LaRhSi3 in I4mm; GGA-PBEsol; volumetric mass density 6.151 g/cc; average nearest-neighbor distance 2.519 angstrom; a 4.239 angstrom; unit cell dimension c 9.795 angstrom; avg. NN distance at the Rh site (5 neighbors) 2.369 angstrom; vs lab value: a = 4.269, c = 9.836 Å (BaNiSn3-type tetragonal, 300 K, powder X-ray diffraction)